First-principles data

When Sr4CoO5 [P21/m] is calculated with r2SCAN, the total magnetic moment per atom is 0.00 μB per atom. When Li4MgP2 [R-3m] is calculated with r2SCAN, the density ρ is 1.81 g/cm^3, the E_hull (compound itself excluded from the hull) is 75 meV atom⁻¹ and the cohesive energy Ec is 2.88 eV/atom. We ran r²SCAN+rVV10 on Tl2Ti(BO3)2 [R-3] (nonmagnetic calculation) and found that its elastic shear modulus is 27.1 GPa and its Young's modulus E is 65.4 GPa. When LaThAl2 [Pmmn] is calculated with r2SCAN, the total magnetic moment per atom is 0.06 μB per atom. We ran r2SCAN on OsGe4P4 [P1] and found that its total magnetic moment per atom is 0.00 μB per atom. We ran r2SCAN on Ti3Cu2As4 [P-3m1] and found that its E_f is -0.70 eV/atom. When Si(BO3)Cl [P-1] is calculated with r²SCAN, of the electrons alone, the RI is 1.502 and the refractive index anisotropy (Δn) is 0.016. We ran r²SCAN+rVV10 on K2CaHfSe4 [P2/m] (remark: the crystal is unstable) and found that its decomposition energy for Se(s) loss is 2.49 eV per Se atom. We ran r²SCAN+U on Ba2NdFeO5 [Ima2] and found that its E_f is -2.85 eV/atom. When Sr2FeTiO6 [P4/mmm] is calculated with r²SCAN+U, the mean atomic volume is 11.7 Å³/atom. We ran r2SCAN on SrEuSe2 [P-3m1] and found that its E_f is -2.25 eV/atom. We ran r2SCAN on LiLu2NbO6 [Pmn21] and found that its density ρ is 7.10 g/cm^3. When RbBr3 [I4/mcm] (gap: HSE06, wavelength: 589, thickness: 500) is calculated with an independent-particle absorption spectrum (r²SCAN+rVV10, shifted to HSE06's gap), the constringence is 3.2. When Li2MgSiO4 [I-42m] is calculated with r2SCAN, the density ρ is 2.69 g/cm^3 and the cohesive energy Ec is 5.40 eV/atom. We ran r2SCAN on FeCoAs4 [P2/m] and found that its total magnetic moment per atom is 0.00 μB per atom. When SrIrIn [Pnma] (no spin) is calculated with r2SCAN, the mean atomic volume is 23.8 Å³/atom. We ran r2SCAN on Li3Tl5Ag2O10 [C2/m] and found that its density ρ is 9.06 g/cm^3, its cohesive energy Ec is 3.39 eV/atom and its total DOS at the Fermi energy is 0.06 per eV per atom. We ran r²SCAN+U on Cs4Fe5O10 [I-4] and found that its total magnetic moment per atom is 0.00 μB per atom. When Cs2FeCrF8 [P-62m] is calculated with r²SCAN+rVV10 (remark: the magnetic order is undecided), the largest local moment is 3.93 Bohr magnetons, the μ_0M_s is 0.04 T and the energy of the lowest non-ferromagnetic order relative to the ferromagnetic state is -20 meV per magnetic atom. When YSn [I41/amd] is calculated with r2SCAN, the mean atomic volume is 27.6 Å³/atom. In the lab, AgBiS2 (alloy, Fm-3m) shows a band gap of 0.98 eV (295 K, UV-Vis-NIR absorption). We ran PBE on AgBiS2 [I41/amd] and found that its calculated electronic band gap is 0.21 eV. When HfO2 [C2/m] (temperature: 1600) is calculated with PET-MAD, by classical dynamics at 300 K, the linear thermal expansion coefficient at 300 K from molecular dynamics with a universal interatomic potential is 4.1 ppm/K. When CsMn4As3 [P4/mmm] is calculated with r²SCAN linear response, the θCW (linear response) is -2461 K. When FeNiGe [P63/mmc] is calculated with r2SCAN, the density ρ is 8.54 g/cm^3, the E_hull (compound itself excluded from the hull) is 50 meV atom⁻¹, the cohesive energy Ec is 4.53 eV/atom and the total DOS at the Fermi energy is 0.47 per eV per atom. When Hf2MnFe3 [P63/mmc] is calculated with r2SCAN, the mean atomic volume is 14.7 Å³/atom. When Ni5Sb [C2/m] (double counting: fixed, kelvin: 600) is calculated with PBEsol+DMFT at 600 K with a fixed double counting, paramagnetic, the Eg (DMFT, paramagnetic) is 0.0 eV, the ratio of the DMFT effective mass to the band mass is 1.7, the DMFT Sommerfeld coefficient per mole of formula units is 21.5 mJ/(mol K²), the largest long-time local moment (z component, paramagnetic DMFT) is 0.2 Bohr magnetons and the largest DMFT instantaneous on-site magnetic moment (z component) is 1.01 Bohr magnetons. When EuPdSi [I41md] is calculated with r2SCAN, the calculated electronic band gap is 0.00 eV. Experiment gives LuNiO3 (P21/c) an ordered moment of 1.4 μB (monoclinic P21/n, for Ni, larger-moment Ni site, charge-ordered). We ran r²SCAN+U on monoclinic LuNiO3 and found that its largest local moment is 1.49 Bohr magnetons, its μ_0M_s is 0.23 T and its energy of the lowest non-ferromagnetic order relative to the ferromagnetic state is 26 meV per magnetic atom. We ran HSE06 on V2O3(OH) [Pm] and found that its HSE06 band gap is 1.80 eV. When CdInAsS [P3m1] is calculated with r2SCAN, the mean atomic volume is 27.1 Å³/atom. We ran r²SCAN+rVV10 on Ti2CO2 [R-3m] and found that its E_f is -2.29 eV/atom. We ran r2SCAN on Cu2PdCl6 [P-31m] and found that its calculated electronic band gap is 0.00 eV.